compound, space group, system, theory, remark, result, experiment
Ga1 In3 S1 Se3, "P3m1, #156", -1.5% equibiaxial strain in (0001), PBE+D3(BJ), -, strain normal to the (0001) plane 1.082 %, -
Cd1 S2 Zn1, "P3m1, #156", uniaxially strained by +0.75% along [1-100], HSE06@PBE, -, calculated band gap 2.25 eV, -
HfV3O8, C2/m, -, PET-OMat-S (machine-learned potential), -, bulk modulus 219 GPa, -
zirconium pentatelluride, "Cmcm, #63", -, PBE+D3(BJ), -, density 6.265 g/cm³; mean distance to the nearest neighbour 2.893 Å; lattice constant a 3.970 Å; lattice constant b 14.32 Å; lattice constant c 13.60 Å; mean distance from the Zr site to its 8 nearest neighbours 2.959 Å, "density = 6.079 g/cm³ (298 K, pycnometry), a = 3.96, b = 14.5, c = 13.78 Å (powder X-ray diffraction, on the paper's own axes)"
B1 In1 Sb2, "P3m1, #156", -, GGA-PBEsol, -, lattice constant a 4.046 Å; lattice constant c 7.142 Å; density 6.053 g/cm³; mean distance to the nearest neighbour 2.429 Å; shortest distance from In to its first shell of neighbours 2.723 Å; longest distance from In to its first shell of neighbours 2.799 Å, -
Y4ZrCo25, Cmmm, -, GGA-PBE, -, "calculated gap between filled and empty bands at the mesh's k-points, which can be wider than the band gap (0 if under 0.1 eV) 0.00 eV", -
Al1 Ga1 O6 Y2, "P-6m2, #187", -, GGA-PBEsol, -, lowest optical phonon at the zone centre (negative if imaginary) 106.3 cm⁻¹; mean electronic relative permittivity 4.040; long-wavelength refractive index (mean over directions) 2.010; birefringence (extraordinary less ordinary index) -0.030, -
Sr2ZnWO6, P21/c, +0.75% biaxial strain in the (001) plane, WC, -, "energy relative to the unstrained cell 0.901 meV/atom; mean in-plane stress, positive in tension 1.550 GPa", -
Mo1 O6 W1, "P2_1, #4", +2.4% equibiaxial strain in (001), WC, -, volume 14.0 Å³/atom, -
Be1 Cd2 Se1 Te2, "P3m1, #156", -, GGA-PBE, -, electron effective mass 0.09 m_e, -
titanium dioxide, "Pnma, #62", -, GFN1-xTB (tight binding), doubtful: it relaxed to a cell whose proportions differ from the given one's by over 8%, volume 14.8 Å³/atom, TiO2 (P42/mnm): volume = 10.41 Å³/atom (diffraction)
Cs1 Na2 S3, "Amm2, #38", -, PET-MAD-S 1.6 (machine-learned potential), -, formation energy -1.00 eV/atom, -
aluminum antimonide, "F-43m, #216", -, r²SCAN, -, shear modulus (Hill average) 32.34 GPa; Young's modulus (Hill average) 81.34 GPa; elastic constant C11 86.14 GPa; elastic constant C12 40.82 GPa; elastic constant C44 41.05 GPa, "shear modulus = 33 GPa (polycrystal, 298 K), Young's modulus = 83 GPa (polycrystal, 298 K), C11 = 88.34 GPa (zinc blende, 296 K, ultrasound), C12 = 44.27 GPa (single crystal, 300 K), C44 = 41 GPa"
iron chromium sulfide, "Fd-3m, #227", uniaxially strained by +2.4% along [110], SevenNet-0 (machine-learned potential), -, volume 17.3 Å³/atom, unstrained FeCr2S4 (Fd-3m): volume = 17.83 Å³/atom (diffraction)
Pb2SbNbO6, Amm2, -, SevenNet-0 (machine-learned potential), without LO-TO splitting, highest zone-center phonon 733 cm-1, -
Al1 Ga1 N2, "P3m1, #156", -, SevenNet-0 (machine-learned potential), -, bulk modulus 190 GPa, -